Simulation summary

GGA-PBEsol gives a (010)-oriented Ni5Ti surface in Cmmm (21.1 Å thick film) a surface energy σ of 2.42 J/m².
r2SCAN+SOC predicts that the (110) surface of SrSn4 in Cmcm (18.3 Å film) (remark: doubtful: it includes the strain energy of another functional's geometry) has a surface energy σ of 0.46 J/m².
GGA-PBEsol gives a neutral Sc-site vacancy in Hf5N8Sc3 in R-3m (32 atoms per supercell, pure elements as reference) an E_f of 3.90 eV.
r²SCAN gives CoGeTa in Pnma a cell length a of 6.281 Å, a cell parameter along the b axis of 3.719 Å, a unit-cell parameter c of 7.082 Å, a density of 12.55 g cm⁻³, an average nearest-neighbor distance ⟨d_NN⟩ of 2.436 Å and a mean interatomic distance between cobalt and its 4 nearest neighbouring atoms of 2.354 Å.
HSE gives a (010)-oriented In2MnS6Zr2 surface in C2/m (10.9 Å thick film) (remark: not the ground state) an average nearest-neighbor distance ⟨d_NN⟩ of 2.557 Å, a height difference between the highest and lowest nuclei in the film of 10.81 Å and a separation of the closest pair of atoms of 2.391 Å.
GGA-PBEsol gives FIn2NSr6 in Fm-3m (remark: doubtful) a D(E) averaged from about 0.4 eV below to about 0.4 eV above E_F of 0.655 states/eV per atom.
HSE predicts that a (100)-oriented O5PbTi2 surface in Pmmn (3.7 Å thick film) has an IP of 7.39 eV.
GGA-PBEsol predicts that the (11-20) surface of NaBeP in P-6m2 (9.1 Å film) has an electron affinity χ of 3.47 eV.
SCAN+rVV10 gives a (100)-oriented RuTa5 surface in C2/m (9.7 Å thick film) a calculated energy band gap of 0.00 eV.
GGA-PBEsol gives Au2InSb in P-6m2 (remark: without LO-TO splitting) a highest phonon wavenumber at q = 0 (without LO–TO splitting) of 163 cm⁻¹.
r²SCAN predicts that a sheet of SnGeSe2 in P21/c (2 layers) has a calculated energy band gap of 1.36 eV.
r²SCAN predicts that W2CoNi2Si4 in Imm2 has a V/N of 13.9 Å³/atom.
HSE predicts that a Ge dopant on an In site in Ba2In2O5 in P4/mmm (25% Ge-doped) has a calculated occupied-unoccupied gap of 0.000 eV.
HISS predicts that a (100)-oriented CdHg2Se2Te surface in Cmc2_1 (19.8 Å thick film) (remark: doubtful: it includes the strain energy of another functional's geometry) has a surface energy σ of 0.16 J/m².
GGA-PBEsol predicts that an In dopant on an Au site (14-fold site) in Au8BaCu4 in C2/m (1/16 substitution) has a D(E) averaged from about 0.4 eV below to about 0.4 eV above E_F of 0.289 states/eV per atom.
HSE predicts that Mg5Zn in P-6m2 (remark: doubtful: it includes the strain energy of another functional's geometry) has an enthalpy of formation of 0.01 eV/atom.
HISS gives Ga5Rh2 in P-1 a D(E) averaged from about 0.4 eV below to about 0.4 eV above E_F of 0.161 states/eV per atom.
r2SCAN+rVV10 gives Co4InPb3Sn4 in Amm2 an enthalpy of formation of 0.18 eV/atom.
vdW-DF-cx gives a P dopant on a Ge site (site 5 of 5) in Ge13Si in R3 (1/52 substitution) (remark: doubtful: it includes the strain energy of another functional's geometry) a substitution energy E_sub of 0.38 eV.
HSE predicts that a (100)-oriented IMgSbSe2 surface in C2/m (19.8 Å thick film) has an electron affinity χ of 4.31 eV.
HSE predicts that Bi3Sb5O14 in P1 has a median energy of optical excitations of 7.296 eV.
r²SCAN predicts that a Bi dopant on a Si site (site 3 of 3) in Nb5Si3 in Fmmm (1/12 substitution) has a cell length a of 9.383 Å, a cell parameter along the b axis of 9.427 Å, a unit-cell parameter c of 11.96 Å, an average distance from the dopant site to its 9 nearest neighbors of 2.757 Å and a volumetric strain based on volume per atom of 2.628 %.
HSE predicts that a (110) surface slab of CoIr2 (~9 Å slab cut parallel to {100} of the cubic parent structure, with Fe occupying the outermost Co sites) has a D(E) averaged from about 0.2 eV below to about 0.2 eV above E_F of 0.651 states/eV per atom, a spin polarisation near the Fermi level of 12.57 % and a maximum site-projected spin moment of 3.555 Bohr magnetons.
MACE-MPA-0 (machine-learned potential) gives Co6Nb5Ta2 in R-3m an elastic modulus C44 of 56.53 GPa, an isotropic Poisson ratio (VRH) of 0.342, an aggregate compressional wave velocity V_P of 5.409 km s⁻¹, a polycrystalline transverse sound velocity of 2.653 km s⁻¹ and a θ_D from the mean sound velocity of 364.2 K.
HSE03 predicts that a (100)-oriented RhSrZn surface in P4/nmm (11.2 Å thick film) has a calculated energy band gap of 0.00 eV.
HSE gives a N dopant on an O site (3-fold site) in AlF3H2O2Pb in P-1 (1/8 substitution) (remark: doubtful: the result may have an error that comes from the set-up or the analysis) a maximum site-projected spin moment of 0.273 Bohr magnetons.
r2SCAN+SOC predicts that Ga2Pt7Sn in I4/mmm has a calculated energy band gap of 0.00 eV.
SevenNet-0 (machine-learned potential) gives a neutral Se-site vacancy (site 1 of 2) in S4Se4Sn3Ti in C2 (24 atoms per supercell, pure elements as reference) an E_f of 0.75 eV.
r2SCAN+rVV10 gives a (100)-oriented AlHfNbO6 surface in P4_2nm (9.3 Å thick film) an IP of 7.98 eV.
r²SCAN gives a (11-20)-oriented La2RhSe surface in R-3m (8.2 Å thick film) an average nearest-neighbor distance ⟨d_NN⟩ of 2.781 Å, a height difference between the highest and lowest nuclei in the film of 6.370 Å and a separation of the closest pair of atoms of 2.672 Å.
r²SCAN gives a Zn dopant on a Si site in zinc-blende Si0.5Ge0.5 (1/27 substitution) (remark: doubtful: the moment doesn't fit the electron count, so bands are partly filled on this k-mesh) a calculated largest spacing between adjacent energy levels near the Fermi level of 0.483 eV and a calculated occupied-unoccupied gap of 0.000 eV. Measurements on Si0.5Ge0.5 (alloy, amorphous) find an optical gap of 1.43 eV (film, hydrogenated a-Si,Ge:H, about 50 at.% Ge, magnetron sputtered, Tauc plot).
HSE predicts that Ca2O4Pb in Fmmm has a V/N of 15.0 Å³/atom. In experiments on Ca2O4Pb (Pbam), the volume is 13.73 Å³/atom (diffraction).